HSE06 hybrid DFT run on ordered Zr2CTe0.5Se0.5 (P-6m2), zirconium-site tin (site 1 of 2), site fraction 1/16 finished: substitution energy = 5.6 eV
DFT (PBEsol) run on Ni8N (Fm-3m), (111) slab, 8.2 Å thin film finished: density of states within about 0.2 eV of the Fermi level = 1.553 states/eV per atom, spin polarisation near the Fermi level = -42.88 %, largest spin moment on one atom = 0.702 μB
DFT-LDA run on AlSe (aluminum monoselenide) (P6_3mc), isolated sheet, 4L finished: computed smallest direct gap = 2.255 eV
DFT (PBEsol) run on ordered Mo0.25W0.75Pt2 (C2/m) finished: volume = 15 Å³ per atom
HSE06 hybrid DFT run on Ti6IrPd (Pm-3), iridium-site cobalt, site fraction 1/4 finished: density of states within about 0.4 eV of the Fermi level = 0.966 states/eV per atom
OFR2 run on YNb2Al4 (I4/mmm) (remark: doubtful: the average over energy may be far from the value at the Fermi level itself, and can even change the other way) finished: density of states within about 0.4 eV of the Fermi level = 0.593 states/eV per atom
DFT (PBEsol) run on Fe3Sn (Pm-3m), (111) slab, 6.5 Å thin film (remark: doubtful) finished: density of states within about 0.2 eV of the Fermi level = 0.673 states/eV per atom, spin polarisation near the Fermi level = -49.59 %
DFT-LDA run on LaAg3Al (I4mm), (100) surface, 8.6 Å film (remark: doubtful: it includes the strain energy of another functional's geometry) finished: surface energy = 1.1 J/m²
HSE06 hybrid DFT run on Cu3V2O8 (copper(II) orthovanadate) (P2_1/c), copper-site iron (site 2 of 2), site fraction 1/6 (remark: not the ground state; doubtful: the cells may be in different spin or electronic states, so their differences needn't come from the stated change) finished: computed widest gap near the Fermi level = 1.669 eV, computed gap between filled and empty levels = 0.587 eV, net spin moment of the cell = 3 μB [measured: undoped Cu3V2O8 (P-1): band gap 2.18 eV (powder, diffuse reflectance)]
DFT-LDA run on Ni3Si4 (C2/m), (001) surface, 13.5 Å film finished: computed band gap = 0.0 eV
DFT (PBEsol) run on ordered Hg0.5Zn0.5Se (Cm) (remark: without LO-TO splitting) finished: top optical phonon = 215 cm⁻¹
HSE06+D3 run on InS (indium monosulfide) (P-1) (remark: doubtful: it relaxed to a cell whose proportions differ from the given one's by over 8%) finished: computed band gap = 2.5 eV [measured: InS (Pnnm): band gap 1.9 eV (single crystal, 300 K, optical measurements)]